DFT results

Calculations on Zn2Al3 (C2/m) with GGA-PBEsol yield an average volume per atom of 16 Å³ per atom. With GGA-PBEsol, we obtain for FeCoB2 (P21/m) a net magnetic moment μ of 0.3 μB per atom. With MACE-MPA-0 (machine-learned potential), we obtain for RhCoAl2 (P4/mmm) a bulk modulus B0 of 196 GPa. Calculations on Hf2Zr2SnSe10 (R-3m) with MACE-MPA-0 (machine-learned potential) (remark: doubtful: it relaxed to a cell whose proportions differ from the given one's by over 8%) yield a lowest zone-centre optic mode frequency (negative when imaginary) of 23.09 cm⁻¹. Calculations on SnPbGe2 (Pmm2) with GGA-PBEsol yield a mass per unit volume of 8.190 g/cm³, a ⟨dNN⟩ of 2.837 Å, a unit-cell parameter a of 5.446 Å, a lattice constant b of 5.573 Å, a lattice constant c of 3.147 Å and an average distance from the Pb site to its 6 nearest neighbors of 3.049 Å. Calculations on ordered In0.5Ga0.5S (P-6m2) with PBE+D3(BJ) yield a ΔHf of -0.6 eV atom⁻¹. With PW91, we obtain for InGaAlN3 (Cmc21) (+1.5% biaxial strain in the (010) plane) an electron band mass of 0.17 m_e. Calculations on TiMoN2 (P-6) with optB88-vdW yield a theoretical band gap of 0.0 eV. With DFT-LDA, we obtain for MnPtS4 (P2/m) a net magnetic moment μ of 0.4 μB per atom. Calculations on cubic boron arsenide (F-43m) (+2.25% shear strain between [001] and [110]) with GGA-PBEsol yield a strain energy Es of 3.203 meV/atom and a shearing stress (τ) of 3.346 GPa. With r2SCAN meta-GGA, we obtain for a 2D sheet of vanadium diselenide (VSe2) (remark: doubtful) a density of states within about 0.2 eV of the Fermi energy of 0.380 states/eV per atom, a spin polarization around the Fermi energy of 12.63 % and a largest local spin magnetic moment μ_spin of 1.037 μ_B. Calculations on Hg2SeTe (R3m) with PBE+U yield a theoretical band gap of 0.0 eV. Calculations on HfZr2Ti2N5 (Immm) (+0.5% biaxial strain in the (001) plane) with PET-OMat-S (machine-learned potential) yield a strain energy Es of 0.787 meV/atom and a mean in-plane normal stress in the tension-positive convention of 2.257 GPa. Calculations on Ti2CoAl (P4/mmm) with DFT-LDA (remark: doubtful: it includes the strain energy of another functional's geometry) yield a ΔHf of -0.4 eV atom⁻¹. When HAlO2 (Pnma) is measured, the density is 3.38 g/cm³ (diaspore, X-ray density) and a = 9.425 Å (Pbnm b is Pnma a, on the paper's own axes). Calculations on alpha-HAlO2 with GGA-PBE yield a mass per unit volume of 3.281 g/cm³, a ⟨dNN⟩ of 1.388 Å, a unit-cell parameter a of 9.517 Å, a lattice constant b of 2.873 Å, a lattice constant c of 4.440 Å and an average distance from the Al site to its 6 nearest neighbors of 1.935 Å. Calculations on ordered Sn0.4Si0.6 (C2/m) (+3.6% shear strain between [001] and [010]) with PET-MAD-S 1.6 (machine-learned potential) yield a strain energy Es of 4.352 meV/atom and a shearing stress (τ) of 1.563 GPa.